Simulation summary

At the HSEsol level, a sheet of Pt2MnSe6 [C2/m] (2-layer) shows a largest spin moment on one atom of 3.686 μB.
At the HSE level, the (100) surface of HfFe4Ge2 [P42/mnm] (3.5 Å film) (remark: doubtful: it includes the strain energy of another functional's geometry) shows a surface energy of 1.72 J/m².
At the BEEF-vdW level, Ni2SmGe2(100) [I4/mmm] (film 4.1 angstroms in thickness) shows a density of states within about 0.2 eV of the Fermi level of 1.873 states/eV per atom, a spin polarisation near the Fermi level of 67.07 % and a largest spin moment on one atom of 5.541 μB.
At the DFT-LDA level, CdV2Br6 [C2/m] (remark: not the ground state; doubtful: it includes the strain energy of another functional's geometry) shows a formation energy of -0.99 eV per atom.
According to HISS, CuAg2Au5 [I4/mmm] has a calculated band gap of 0.00 eV.
According to r²SCAN+rVV10, Sn substituting for Fe in NaFeO2 [Pc] (1 in 8) has a net spin moment of the cell of 4 μB and a largest spin moment on one atom of 3.692 μB.
At the HSE level, the (001) surface of SnO2 [Pnma] (16.9 Å film) shows a calculated band gap of 3.10 eV. In the lab, bulk SnO2 (P42/mnm) shows a band gap of 3.62 eV (300 K).
According to HSE, Ni3Mn [P6_3/mmc] (remark: doubtful: the cells may be in different spin or electronic states, so their differences needn't come from the stated change) has a density of states within about 0.4 eV of the Fermi level of 0.367 states/eV per atom, a spin polarisation near the Fermi level of -48.91 % and a largest spin moment on one atom of 4.025 μB. When Ni3Mn (Pm-3m) is measured, the ordered moment is 3.5 μB (for Mn, roughly).
At the HSE level, Zn7S3Te2Se2 [Imm2] (remark: doubtful: it includes the strain energy of another functional's geometry) shows an energy of mixing from Zn7S3Te4 and Zn7S3Se4 in the Imm2 structure of 7.402 meV/atom.
According to GAM, PbZnYb [P6_3mc] (remark: doubtful: it includes the strain energy of another functional's geometry) has a formation energy of -0.03 eV per atom.
According to HSEsol, a (10-10) film of Zn2Cd3MgS6 (approximately 12 Å in thickness, {11-20}-oriented in the parent hexagonal frame, tellurium in place of the outermost sulfur) has a calculated smallest direct gap of 3.050 eV.
According to r²SCAN, RuTa2CN2 [Pm] has a density of states within about 0.4 eV of the Fermi level of 0.467 states/eV per atom.
According to r²SCAN+rVV10, NiSbTe [P2_13] has a volume of 21.0 Å³ per atom.
At the GGA-PBEsol level, Pd2CeGe2 [I4/mmm] (remark: doubtful) shows a density of states within about 0.4 eV of the Fermi level of 2.070 states/eV per atom.
According to PBEsol+DMFT, Mg substituting for Fe in D019 Fe3Sn [P63/mmc] (1 in 18) has a largest lasting moment of a d shell in the paramagnet of 1.973 μB and a largest instantaneous moment of a d shell of 2.419 μB.
At the GGA-PBEsol level, Sn4Y3La [Cm] shows a formation energy of -0.83 eV per atom.